First-principles data

## LuSbS4 (space group C2/c, no. 15)
BEEF-vdW results
remark: doubtful: it includes the strain energy of another functional's geometry
formation energy: -0.8 eV/atom

## Sc2C3N6 (space group C2/m, no. 12)
GGA-PBEsol results
hole mass (harmonic mean over directions): 1.118 m_e
shear modulus (Hill average): 57.33 GPa
Young's modulus (Hill average): 149.2 GPa
Poisson's ratio (Hill average): 0.301
longitudinal speed of sound in a polycrystal: 8.266 km/s

## chalcopyrite AgTlSe2 (space group I-42d), -2.25% biaxial strain in the (100) plane, other dimensions held
PET-OMAD-S (machine-learned potential) results
remark: without LO-TO splitting
highest zone-center phonon frequency: 192 cm-1

## Hf2Se2TeS (space group Pm, no. 6)
r²SCAN+D3(BJ) results
volume: 26 Å³/atom

## LiAgAl2TeSe3 (space group Cm, no. 8)
HSE results
calculated band gap: 2.0 eV

## K3H2F (space group P-3m1, no. 164)
HSE results
calculated smallest direct gap: 5.168 eV

## CaMg2Cd2 (space group I4/mmm, no. 139)
HSE12s results
remark: without LO-TO splitting
highest zone-center phonon frequency: 235 cm-1

## Heusler MgNi2In (space group Fm-3m, no. 225)
GGA-PBEsol results
lowest optical phonon at the zone centre (negative if imaginary): 137.6 cm⁻¹

## Pt3Ag2Cu (space group P-3m1, no. 164)
WC results
density of states within about 0.2 eV of the Fermi level: 0.410 states/eV per atom

## CdHg2STe2 (space group C222, no. 21)
PET-OMAD-S (machine-learned potential) results
formation energy: -0.1 eV/atom

## Ga2AlN3 (space group P31m, no. 157)
HSE results
calculated band gap: 3.9 eV
observed: Ga2AlN3 (alloy, P63mc): band gap 4.09 eV (film, photoluminescence peak)

## Nb2W2RuC5 (space group P3m1)
PET-OMat-S (machine-learned potential) results
lowest optical phonon at the zone centre (negative if imaginary): 77.68 cm⁻¹

## LaZnCd (space group P63/mmc)
HISS results
volume: 25 Å³/atom

## AgSiAs (space group R3m, no. 160), on the lattice of AgSiP
HSE results
calculated smallest direct gap: 1.690 eV

## CdIn2SnO6 (space group R-3, no. 148)
PET-MAD-S 1.6 (machine-learned potential) results
elastic constant C44: 49.56 GPa
Poisson's ratio (Hill average): 0.313
longitudinal speed of sound in a polycrystal: 5.678 km/s
transverse speed of sound in a polycrystal: 2.961 km/s
elastic Debye temperature: 415.3 K

## ZrAg2In (space group P2/m, no. 10)
r²SCAN results
remark: doubtful
Poisson's ratio (Hill average): 0.372
longitudinal speed of sound in a polycrystal: 3.850 km/s
transverse speed of sound in a polycrystal: 1.740 km/s
elastic Debye temperature: 214.3 K

## AgPbSeF (space group P4/nmm, no. 129)
HSE results
calculated smallest direct gap: 2.418 eV

## titanite-type CaGe2O5 (space group C2/c, no. 15), -1% uniaxial strain along [010]
LDA results
calculated smallest direct gap: 3.147 eV

## SrMgO4 (space group C2, no. 5)
PET-MAD-S 1.6 (machine-learned potential) results
shear modulus (Hill average): 37.47 GPa
Young's modulus (Hill average): 99.40 GPa
Poisson's ratio (Hill average): 0.327
longitudinal speed of sound in a polycrystal: 6.042 km/s
transverse speed of sound in a polycrystal: 3.067 km/s
elastic Debye temperature: 444.3 K

## SrCaIr4Ge4 (space group Cmmm, no. 65), +1% biaxial strain in the (001) plane
BEEF-vdW results
density of states within about 0.2 eV of the Fermi level: 0.280 states/eV per atom
energy relative to the unstrained cell: 2.320 meV/atom
mean in-plane stress, positive in tension: 2.067 GPa

## MoAu3 (space group P63/mmc), on the lattice of MoIr3
HSE results
calculated band gap: 0.0 eV

## Ce3AlN (space group Pm-3m)
GGA-PBEsol results
lowest optical phonon at the zone centre (negative if imaginary): 90.64 cm⁻¹

## Ta2Ge (space group I4/mcm, no. 140)
rMS-RPBEl results
volume: 17 Å³/atom

## HfMoSn (space group I4/mmm)
r²SCAN+SOC results
volume: 20 Å³/atom

## beta-lithium antimonide
PBE0 results
calculated band gap: 1.8 eV
observed: band gap 1.25 eV (β)

## CoNiVSi3 (space group I212121)
r²SCAN results
volume: 13 Å³/atom

## Fe2CoPb (space group F-43m, no. 216)
AM05 results
formation energy: 0.4 eV/atom

## Na2RaSiS4 (space group I-42m, no. 121)
GGA-PBEsol results
mean electron effective mass: 0.48 m_e

## Pb2CaSbBr2Cl (space group P4/mmm)
PET-OMAD-S (machine-learned potential) results
shear modulus (Hill average): 13.94 GPa
Young's modulus (Hill average): 36.70 GPa
elastic constant C11: 68.12 GPa
elastic constant C12: 21.62 GPa
elastic constant C13: 11.13 GPa
elastic constant C33: 76.03 GPa

## Sn3GeSe4 (space group Pm), -1.5% uniaxial strain along [010]
DD-RSH-CAM results
calculated smallest direct gap: 1.417 eV

## NaAg2AlF6 (space group R-3, no. 148)
r²SCAN0 results
calculated band gap: 5.6 eV

## wurtzite GaP (space group P63mc), +0.5% biaxial strain in the (11-20) plane
r²SCAN+D3(BJ)-ATM results
mean electronic relative permittivity: 9.238
long-wavelength refractive index (mean over directions): 3.039
observed: unstrained GaP (F-43m): refractive index 3.31 (typical value); unstrained GaP (zincblende, F-43m): electronic permittivity 9.04